AlGa5PSb5 in Cm, #8 by RPBE => volume 29.8 A^3/atom
PbO in P4/nmm, #129 by LDA => volume 18.8 A^3/atom [measured: volume 19.84 Å³/atom (diffraction)]